Computed values

crystal  symmetry  case  experiment  functional  remark  highest Γ-point phonon frequency [cm⁻¹]
zinc-blende GaN  F-43m  at 3 GPa  GaN (F-43m) at ambient pressure: highest zone-centre phonon 552 cm⁻¹  PBE  without LO-TO splitting  526